DFT results

compound, space group, system, experimental value, functional, remark, result
monoclinic RbAu3S2, "C2/m, monoclinic", uniaxial [010] strain of -2.25%, -, DFT-r2SCAN, -, mean atomic volume 28 A^3/atom
white tin (Sn), -, -, volume 27.05 Å³/atom (diffraction), DFT-PBE, -, mean atomic volume 29 A^3/atom
tetragonal Cs2Sn2Cl3I3, "P-4m2, tetragonal", -, -, DFT-PBEsol, -, formation enthalpy -1.4 eV/atom
CuPt-ordered InGaSb2, "R3m, rhombohedral", at a pressure of 2 GPa, -, DFT-PBEsol, without LO-TO splitting, maximum zone-center phonon frequency (no LO-TO splitting) 217 cm-1
CuZr, Cm, -, -, PET-OMAD-S (machine-learned potential), -, mean atomic volume 17 A^3/atom
HgCuMgO3, Pmm2, at 12 GPa, -, AM05, -, D(E) averaged from about 0.4 eV below to about 0.4 eV above EF 0.414 states/eV per atom
GaP, -, -, volume 20.24 Å³/atom (diffraction), DFT-PBEsol, -, mean atomic volume 20 A^3/atom
ZrTiSi2, Pmm2, at 5 GPa, -, DFT-PBE, -, mean atomic volume 16 A^3/atom
trigonal InGaAlP3, "P3m1, trigonal", -, -, BLYP, -, CBM effective mass 0.08 mₑ
ZrHfN2, P4/mmm, -, -, DFT (LDA), -, mean atomic volume 11 A^3/atom
tetragonal CsInS2, "I4/mcm, tetragonal", -, -, HSE06@PBE, -, computed minimum direct band gap 3.125 eV
RuIr2Ni3Si3, Amm2, -, -, DFT-PBEsol, -, computed band-gap energy 0.0 eV